{"formula": "polar orthorhombic hafnium dioxide", "sg": "Pca2_1, no. 29", "xc": "DFT-r2SCAN", "enthalpy of formation [eV atom⁻¹]": -3.8, "experiment": "HfO2 (P21/c): formation enthalpy = -1145 kJ/mol (298 K, Barin thermochemical tables)"}